Calculated properties

Within rev-vdW-DF2, chalcopyrite CuGaS2 is found to have a bulk modulus B_0 of 79 GPa. In experiments on it, the bulk modulus is 96 GPa.
rock-salt MgS (Fm-3m) was studied in PBE0, where its average volume per atom equals 17.6 Å3/atom. Experiment gives MgS (Fm-3m) a volume of 17.61 Å³/atom (diffraction).
Bi12TiO20 (I23) was studied in revTPSS, where its average volume per atom equals 15.9 Å3/atom. When Bi12TiO20 (I23) is measured, the volume is 16.09 Å³/atom (293 K, diffraction).
chalcopyrite AgGaSe2 (I-42d) was studied in PBE+D3, where its cell parameter a equals 5.980 Å and its unit-cell parameter c equals 11.033 Å. Measurements on it find a = 5.991, c = 10.885 Å (chalcopyrite, 301 K, X-ray powder diffraction).
3R-CrCuO2 was studied in HSE06, where its bulk modulus B_0 equals 172 GPa. When CrCuO2 (R-3m) is measured, the bulk modulus is 156.7 GPa (powder, high-pressure X-ray diffraction).
Bi2I4O13 (P2_12_12_1) was studied in vdW-DF-cx, where its calculated VBM–CBM gap equals 2.79 eV.
cubic perovskite F3KZn was studied in PBE, where its G (polycrystalline average) equals 32.9 GPa, its E_iso equals 85.3 GPa, its Poisson's ratio (polycrystalline average) equals 0.297, its single-crystal elastic constant C11 equals 116 GPa, its single-crystal elastic constant C12 equals 47.2 GPa and its single-crystal elastic constant C13 equals 47.2 GPa. Experimentally, it has a shear modulus of 39.2 GPa (cubic perovskite, 295 K, Hill average of measured single-crystal elastic constants, ultrasonic pulse), a Poisson's ratio of 0.289 (perovskite, 295 K, Hill average of measured single-crystal constants, ultrasonic pulse), a C11 of 134.5 GPa and a C12 of 52.7 GPa.
Br9Cs3Sb2 (P-3m1) was studied in r2SCAN0, where its average volume per atom equals 38.4 Å3/atom. In experiments on it, the volume is 37.80 Å³/atom (diffraction).